DFT-r2SCAN run on monoclinic Mg₂CdTe₃ (Cc, monoclinic) finished: crystal density = 4.40 g/cc, energy relative to the most stable decomposition products = 2 meV/atom, E_coh = 2.78 eV per atom
DFT-r2SCAN run on tetragonal Ag₃AsS₄ (I4̄2m, tetragonal), (001) surface finished: surface energy per unit area = 0.3 J/m²
DFT-r2SCAN run on monoclinic YSb₃S₆ (P2₁/m, monoclinic) finished: average volume per atom = 25 Å^3/atom
DFT-r2SCAN run on tetragonal Li₂CaSiS₄ (I4̄2m, tetragonal) finished: modulus of elasticity in shear = 25 GPa, E = 64 GPa
derived from VASP (r2SCAN) and from the RPA on formation and cohesion (on r2SCAN's orbitals) run on KCuTe (P63/mmc) finished: shift in formation energy E_f on going from DFT to RPA = -0.039 eV per atom
AFQMC on cohesion (with the RPA's size correction) run on monoclinic AgPtO₂ (P2/m, monoclinic) finished: cohesive energy from auxiliary-field quantum Monte Carlo = 3.992 eV per atom, relative correlation contribution to the cohesive energy = 64 %
DFT-r2SCAN run on Mn3FeAl4 (P4/mmm), (110) surface finished: surface energy per unit area = 1.7 J/m²
DFT-r2SCAN run on Y2Ir6B (Fm-3m) finished: magnetic moment = 0.0 μ_B/atom
AFQMC on cohesion (with the RPA's size correction) run on CaZrN2 (I41/amd) finished: cohesive energy from auxiliary-field quantum Monte Carlo = 6.017 eV per atom, relative correlation contribution to the cohesive energy = 42 %
DFT-r2SCAN run on tetragonal Mn₃Ni₉Ga₄ (P4/mmm, tetragonal) finished: average volume per atom = 12 Å^3/atom
r2SCAN+rVV10 run on monoclinic Sc₂(SeO₃)(SeO₄)(TeO₃) (P2₁/c, monoclinic) finished: average volume per atom = 14 Å^3/atom; vs observed: volume = 14.64 Å³/atom (298 K, diffraction)
r2SCAN+rVV10 run on monoclinic RbTlGeS₃ (C2/m, monoclinic), (201̄) surface finished: surface energy per unit area = 0.2 J/m²
DFT-HSE06 run on orthorhombic PbS (Cmcm, orthorhombic) finished: computed energy band gap = 1.6 eV; vs observed: PbS (cubic, Fm-3m): band gap = 0.41 eV (298 K)
DFT-r2SCAN run on tetragonal Zn₂HfO₄ (P4₃22, tetragonal) finished: magnetic moment = 0.0 μ_B/atom
r2SCAN+rVV10 run on triclinic CsS₃Br₂ (P1̄, triclinic) finished: K_0 = 10 GPa
DFT-r2SCAN run on TiPdGe (P-62m), (10-10) surface finished: surface energy per unit area = 1.8 J/m²
r2SCAN+rVV10 run on LiMnO4·3H2O (P63mc) finished: average volume per atom = 9 Å^3/atom
DFT-r2SCAN run on monoclinic Ag₂In₂GeS₆ (Cc, monoclinic) finished: K_0 = 37 GPa
r2SCAN+U run on post-perovskite Fe2O3 (Cmcm) finished: computed energy band gap = 1.6 eV; vs observed: Fe2O3 (hematite, R-3c): band gap = 2.2 eV (direct)
DFT-r2SCAN run on A-La₂O₃ finished: K_0 = 122 GPa; vs observed: bulk modulus = 113 GPa (powder, high-pressure equation of state)
DFT-r2SCAN run on gamma-CuI (F4̄3m, cubic), (100) surface finished: ionization potential = 5.2 eV; vs observed: CuI (F-43m): ionisation energy = 6 eV (photoemission threshold)
DFT-r2SCAN run on tetragonal MgMnTe₂ (I4̄2d, tetragonal) finished: largest atom-resolved magnetic moment = 4.38 Bohr magnetons, μ_0M_s = 0.00 T, ferromagnetic stabilization energy relative to the lowest competing magnetic order = -52 meV per magnetic atom
r2SCAN+rVV10 run on monoclinic Pd₄AgTe (P2₁/m, monoclinic) finished: K_0 = 121 GPa
DFT-r2SCAN run on tetragonal NaClF₄ (I4/mcm, tetragonal) finished: magnetic moment = 0.0 μ_B/atom